With HSE06, we obtain for Ca2MgCo2 in Immm, No. 71 (keeping the Ca2MgRh2 lattice) a net magnetic moment of 0.65 μB/atom.
With WC, we obtain for MnCoNiSn in F-43m, No. 216 (keeping the MnCoNiAl lattice) a net magnetic moment of 1.05 μB/atom. As measured, unstrained MnCoNiSn (F-43m) has a saturation moment per atom of 1.2 μB (5 K, magnetisation isotherm to 50 kOe).
With r2SCAN, we obtain for CaInVF6 in P312, No. 149 (-2.25% uniaxial strain parallel to [0001]) a net magnetic moment of 0.22 μB/atom.
With PBEsol, we obtain for CeAg2Cd in Fm-3m, No. 225 a net magnetic moment of 0.18 μB/atom.